According to GGA-PBEsol, cubic perovskite PbHfO$_{3}$ has a mean atomic volume of 14.0 Å^3/atom. Experiment gives PbHfO3 (Pbam) a volume of 13.97 Å³/atom (diffraction).

At the GGA-PBE level, Au5Sn (R32) shows a mean atomic volume of 18.9 Å^3/atom. In the lab, Au5Sn (R32) shows a volume of 17.88 Å³/atom (diffraction).

According to GGA-PBE, orthorhombic Y-Co-Sn compound YCoSn (Pnma, orthorhombic) has a mean atomic volume of 20.4 Å^3/atom.

At the r²SCAN level, monoclinic ordered Sn$_{1.5}$Si$_{1.5}$N$_{4}$ (Pm, monoclinic) (+1.2% (010) biaxial strain) shows a mean atomic volume of 13.5 Å^3/atom.

According to CHGNet 0.3.0 (machine-learned potential), Ca2AuAs (Fm-3m) (+3% biaxial strain in the (110) plane) has a mean atomic volume of 24.8 Å^3/atom.

According to GGA-PBE, Pb3SSe2 (P-3m1) has a mean atomic volume of 29.1 Å^3/atom.

At the GGA-PBEsol level, tetragonal La$_{8}$O$_{8}$STe$_{3}$ (P4/mmm, tetragonal) shows a mean atomic volume of 21.0 Å^3/atom.

At the PBE+U level, orthorhombic CdCuMnO$_{4}$ (cadmium copper manganese oxide) (Cmcm, orthorhombic) shows a mean atomic volume of 12.9 Å^3/atom.

At the r²SCAN level, monoclinic Ti$_{3}$NbO$_{8}$ (titanium niobium oxide) (P2/m, monoclinic) shows a mean atomic volume of 10.8 Å^3/atom.

At the LDA level, Sb2Se3 (Pnma) shows a mean atomic volume of 26.1 Å^3/atom. As measured, Sb2Se3 (Pnma) has a volume of 27.09 Å³/atom (diffraction).

According to MACE-MPA-0 (machine-learned potential), tetragonal KLaTi$_{2}$O$_{6}$ (potassium lanthanum titanium oxide) (I-42m, tetragonal) has a mean atomic volume of 12.1 Å^3/atom.

At the MACE-MPA-0 (machine-learned potential) level, rhombohedral Cu$_{4}$GeP$_{10}$ (R3m, rhombohedral) shows a mean atomic volume of 17.3 Å^3/atom.

According to MACE-MPA-0 (machine-learned potential), trigonal La$_{2}$YAl$_{3}$O$_{9}$ (lanthanum yttrium aluminum oxide) (P-3m1, trigonal) has a mean atomic volume of 10.8 Å^3/atom.

According to GGA-PBEsol, CsCl-type RuSi (Pm-3m) has a mean atomic volume of 12.3 Å^3/atom.

At the r²SCAN+D3(BJ)-ATM level, c-BP (+2.25% (001) biaxial strain) shows a mean atomic volume of 12.0 Å^3/atom. When unstrained BP (F-43m) is measured, the volume is 11.68 Å³/atom (diffraction).

According to GGA-PBEsol, cubic Ba$_{2}$PrSbO$_{6}$ (Fm-3m, cubic) (+0.8% (110) biaxial strain) has a mean atomic volume of 15.8 Å^3/atom.

According to PET-OMat-S+D3(BJ) (machine-learned potential), trigonal TiSn$_{2}$S$_{3}$Se$_{3}$ (P3m1, trigonal) (-1.5% (0001) biaxial strain) has a mean atomic volume of 22.4 Å^3/atom.

According to SevenNet-0 (machine-learned potential), hexagonal Zr$_{4}$GeAlC$_{2}$ (P-6m2, hexagonal) has a mean atomic volume of 17.3 Å^3/atom.

At the MACE-MPA-0 (machine-learned potential) level, orthorhombic PbTiTe$_{3}$ (lead titanium telluride) (Amm2, orthorhombic) (remark: doubtful: it relaxed to a cell whose proportions differ from the given one's by over 8%) shows a mean atomic volume of 35.3 Å^3/atom.

At the PET-OMAD-S (machine-learned potential) level, tetragonal Li-La compound Li$_{3}$La (P4/mmm, tetragonal) shows a mean atomic volume of 26.9 Å^3/atom.

At the PET-MAD-S 1.6 (machine-learned potential) level, trigonal RuWC$_{2}$ (ruthenium tungsten carbide) (P3m1, trigonal) shows a mean atomic volume of 12.3 Å^3/atom.

At the GGA-PBE level, delafossite CuInO$_{2}$ (R-3m, rhombohedral) shows a mean atomic volume of 14.3 Å^3/atom. Experimentally, it has a volume of 13.60 Å³/atom (diffraction).

At the PET-OMat-S (machine-learned potential) level, orthorhombic VWSi$_{4}$ (vanadium tungsten silicide) (Amm2, orthorhombic) shows a mean atomic volume of 13.4 Å^3/atom.

According to CHGNet 0.3.0+D3(BJ) (machine-learned potential), trigonal ordered AlTe$_{0.25}$Se$_{0.5}$S$_{0.25}$ (P3m1, trigonal) has a mean atomic volume of 23.6 Å^3/atom.

According to SevenNet-0 (machine-learned potential), LaScFe4 (F-43m) has a mean atomic volume of 16.1 Å^3/atom.

At the rigid-ion Morse (force field) level, orthorhombic ordered Sr$_{0.5}$Ca$_{0.5}$O (Pnma, orthorhombic) shows a mean atomic volume of 15.9 Å^3/atom.

At the GFN1-xTB (tight binding) level, PbSi4C5 (R3m) shows a mean atomic volume of 12.3 Å^3/atom.

At the GGA-PBEsol level, hexagonal Cs$_{3}$CuO (cesium copper oxide) (P6$_{3}$/mmc, hexagonal) (uniaxial strain ∥ [1-100]: -1%) shows a mean atomic volume of 36.4 Å^3/atom.

According to GFN1-xTB (tight binding), cubic ordered Sn$_{0.5}$Ge$_{0.5}$ (F-43m, cubic) has a mean atomic volume of 28.3 Å^3/atom.

At the r²SCAN+rVV10 level, gray selenium (Se) shows a mean atomic volume of 26.8 Å^3/atom. In the lab, it shows a volume of 26.10 Å³/atom (diffraction).

At the GGA-PBEsol level, hexagonal Zn$_{3}$S$_{2}$Se (P6$_{3}$mc, hexagonal) shows a mean atomic volume of 20.3 Å^3/atom.

According to r²SCAN, cubic Sc$_{2}$O$_{3}$ (Ia-3, cubic) has a mean atomic volume of 11.9 Å^3/atom. Experimentally, it has a volume of 11.89 Å³/atom (296 K, diffraction).